[r²SCAN shifted to the HSE06 gap] strontium palladium tin oxide Sr2PdSn2O8 [C2/m]: refractive index at 589 nm nearly normal to the bc plane = 1.97, index of refraction for b-polarized light (589 nm) = 2.07, RI at 589 nm (6° from the c axis) = 2.15
[r²SCAN+rVV10 shifted to the HSE06 gap] lanthanum gallium telluride La3GaTe6 [Cmc21]: index of refraction for a-polarized light (589 nm) = 3.58, index of refraction for b-polarized light (589 nm) = 3.32, refractive index n in the crystallographic c direction at λ = 589 nm = 3.52
[r²SCAN+rVV10 shifted to the HSE06 gap] cesium cerium bismuth telluride Cs3Ce2BiTe6 [C2/m]: refractive index at 589 nm normal to the ab plane = 2.39, n (λ = 589 nm, E at 39° to b) = 2.55, real part of the refractive index at 589 nm with the electric field 39° off the a axis = 2.55
[r²SCAN shifted to the HSE06 gap] potassium thallium platinum fluoride KTlPtF6 [P-31c]: refractive index at 589 nm (E ⊥ c) = 1.69, refractive index n in the crystallographic c direction at λ = 589 nm = 1.67
[r²SCAN+rVV10 shifted to the HSE06 gap] Cl6CsHOs [P-1]: real part of the refractive index at 589 nm with the electric field 35° off the a axis = 1.99, n (λ = 589 nm, E at 47° to b) = 2.15, RI at 589 nm (37° from the c axis) = 2.17
[r²SCAN+rVV10 shifted to the HSE06 gap] beryllium tin fluoride BeSn2F6 [C2/c]: real part of the refractive index at 589 nm with the electric field 51° off the a axis = 1.72, index of refraction for b-polarized light (589 nm) = 1.75, RI at 589 nm (11° from the c axis) = 1.75
[r²SCAN+U+rVV10 shifted to the HSE06 gap] Cs4Mn3Cl10 [I4/mmm]: refractive index at 589 nm (E ⊥ c) = 1.78, refractive index n in the crystallographic c direction at λ = 589 nm = 1.77
[r²SCAN shifted to the HSE06 gap] barium calcium iridium oxide Ba3CaIrO6 [R-3c]: refractive index at 589 nm (E ⊥ c) = 1.86, refractive index n in the crystallographic c direction at λ = 589 nm = 1.63
[r²SCAN shifted to the HSE06 gap] rubidium barium protactinium oxide Rb3Ba2PaO6 [C2/m]: refractive index at 589 nm normal to the ab plane = 1.82, index of refraction for a-polarized light (589 nm) = 1.87, index of refraction for b-polarized light (589 nm) = 1.87
[r²SCAN shifted to the HSE06 gap] rubidium hydride RbH3 [R3m]: refractive index at 589 nm (E ⊥ c) = 1.55, refractive index n in the crystallographic c direction at λ = 589 nm = 1.69
[r²SCAN+rVV10 shifted to the HSE06 gap] CsLaSTe [R3m]: refractive index at 589 nm (E ⊥ c) = 2.56, refractive index n in the crystallographic c direction at λ = 589 nm = 2.40
[r²SCAN shifted to the HSE06 gap] CsNOTi [Pca21]: index of refraction for a-polarized light (589 nm) = 2.14, index of refraction for b-polarized light (589 nm) = 2.13, refractive index n in the crystallographic c direction at λ = 589 nm = 2.18
[r²SCAN shifted to the HSE06 gap+SOC] Rb2LiNp3O12 [R-3m]: refractive index at 589 nm (E ⊥ c) = 2.30, refractive index n in the crystallographic c direction at λ = 589 nm = 2.03
[r²SCAN+rVV10 shifted to the HSE06 gap] C5H4O2S3 [P21/c]: refractive index at 589 nm nearly normal to the bc plane = 2.07, RI at 589 nm (7° from the c axis) = 2.23, index of refraction for b-polarized light (589 nm) = 2.32
[r²SCAN shifted to the HSE06 gap] langasite-type Ba3Ga2Ge4O14: refractive index at 589 nm (E ⊥ c) = 1.82, refractive index n in the crystallographic c direction at λ = 589 nm = 1.84
[r²SCAN+rVV10 shifted to the HSE06 gap] C14H13IN2O5 [Cc]: RI at 589 nm (7° from the c axis) = 1.69, index of refraction for b-polarized light (589 nm) = 1.87, refractive index at 589 nm nearly normal to the bc plane = 1.90
[r²SCAN+U+rVV10 shifted to the HSE06 gap] Ca3VCl8 [R-3m]: refractive index at 589 nm (E ⊥ c) = 1.74, refractive index n in the crystallographic c direction at λ = 589 nm = 1.70
[r²SCAN shifted to the HSE06 gap] francium thallium fluoride FrTl5F6 [C2/m]: RI at 589 nm (44° from the c axis) = 1.97, real part of the refractive index at 589 nm with the electric field 27° off the a axis = 1.99, index of refraction for b-polarized light (589 nm) = 2.00
[r²SCAN shifted to the HSE06 gap] CeCuNTe [P4/nmm]: refractive index at 589 nm (E ⊥ c) = 3.62, refractive index n in the crystallographic c direction at λ = 589 nm = 3.83
[r²SCAN+rVV10 shifted to the HSE06 gap] C12H16N6NiO2S2 [P-1]: RI at 589 nm (37° from the c axis) = 1.72, n (λ = 589 nm, E at 38° to b) = 1.82, RI at 589 nm (53° from the c axis) = 1.96
[r²SCAN+rVV10 shifted to the HSE06 gap] PbGaBrCl2 [P21/m]: index of refraction for b-polarized light (589 nm) = 2.13, real part of the refractive index at 589 nm with the electric field 39° off the a axis = 2.14, RI at 589 nm (25° from the c axis) = 2.17
[r²SCAN shifted to the HSE06 gap] NaYZn2F8 [I422]: refractive index at 589 nm (E ⊥ c) = 1.49, refractive index n in the crystallographic c direction at λ = 589 nm = 1.50
[r²SCAN+rVV10 shifted to the HSE06 gap] Cl4F2In2U [C2/m]: RI at 589 nm (45° from the c axis) = 1.87, index of refraction for b-polarized light (589 nm) = 1.97, real part of the refractive index at 589 nm with the electric field 36° off the a axis = 2.00
[r²SCAN+U shifted to the HSE06 gap] FeBO3 [Pnma]: index of refraction for a-polarized light (589 nm) = 2.13, index of refraction for b-polarized light (589 nm) = 2.15, refractive index n in the crystallographic c direction at λ = 589 nm = 2.11; vs lab value: FeBO3 (R-3c): refractive index = 2.101 (single crystal, at 1150 nm, in the basal plane, spectroscopic ellipsometry), refractive index = 2.022 (single crystal, at 1150 nm, along c, spectroscopic ellipsometry)